Q: What does GGA-PBEsol give for ordered MgIn₂Sb₀.₅As₀.₅ (Cc, No. 9) (remark: doubtful)?
A: The density of states within about 0.4 eV of the Fermi level is 0.309 states/eV per atom.

Q: What does SevenNet-0 (machine-learned potential) give for RuFe₂ (Fmmm, No. 69)?
A: The volume is 12.0 Å³/atom.

Task: estimate the GGA-PBE result for ordered Hf₀.₅Ti₀.₅VO₄ (C222, No. 21).
Answer: net moment 0.17 μB/atom

As measured, Sb2Se3 (Pnma) has an electron affinity of 4.15 eV.
Task: estimate the r2SCAN+rVV10 result for a 2D sheet of rhombohedral Sb₂Se₃ (1-layer).
Answer: electron affinity 4.78 eV

Q: What does bond-order (force field) give for the wurtzite CdTe(10-10) surface (P6₃mc, No. 186) (16.2 Å thick)?
A: The surface energy is 0.49 J/m2.

Task: estimate the GGA-PBE result for Rb2MgZnH6 (Fm-3m) (remark: doubtful: it includes the strain energy of another functional's geometry).
Answer: energy of mixing from RbMgH3 and RbZnH3 in the Pm-3m structure 9.788 meV/atom

Q: What does GGA-PBEsol give for the TaTiRu₂(110) surface (P4/mmm, No. 123) (8.8 Å thick) (remark: doubtful: it includes the strain energy of another functional's geometry)?
A: The surface energy is 2.55 J/m2.

Q: What does r2SCAN+D3(BJ)-ATM give for Zr₂SO₃ (Pmn2₁, No. 31)?
A: The volume is 12.0 Å³/atom.

In the lab, SiO2 (P42/mnm) shows an optical gap of 8.75 eV (single crystal, 290 K, optical absorption threshold).
Q: What does HSE06@PBE give for low cristobalite (SiO₂)?
A: The calculated smallest direct gap is 7.263 eV.

Task: estimate the DFT-LDA result for Cᵢ⁰ in YCI (C2/m, No. 12) (24-atom supercell).
Answer: density of states within about 0.4 eV of the Fermi level 0.169 states/eV per atom

Q: What does r²SCAN give for Ta_{Hf} (site 2 of 2) in Hf₃WSi₈ (Amm2, No. 38) (site fraction 1/12) (remark: doubtful: the cells may differ in a second way, such as a distortion that only some of them made, so their differences needn't come from the stated change)?
A: The lattice constant a is 7.193 Å, the lattice constant b is 3.627 Å, the lattice constant c is 14.29 Å, the mean distance from the doped site to its 10 nearest neighbours is 2.721 Å and the change in volume per atom is -0.650 %.

Task: estimate the MACE-MPA-0 (machine-learned potential) result for TaW (Cmmm, No. 65).
Answer: volume 17.0 Å³/atom

Task: estimate the GGA-PBEsol result for the ordered Sn₀.₅Si₀.₅O₂(100) surface (I-4, No. 82) (7.9 Å thick).
Answer: ionization energy 8.43 eV

As measured, HfO2 (phase not stated) has an electron affinity of 2.7 eV.
Q: What does GGA-PBE give for the HfO₂(100) surface (Pca2₁, No. 29) (5.3 Å thick)?
A: The electron affinity is 3.11 eV.

Task: estimate the GGA-PBE result for V_{Pt}⁰ in L11 PtPd (Pd-rich limit, 32-atom supercell) (remark: doubtful: it includes the strain energy of another functional's geometry).
Answer: defect formation energy 1.05 eV

Task: estimate the GGA-PBE result for the (010) surface of GaAlSe3 (Cc) (10.3 Å film).
Answer: electron affinity 4.24 eV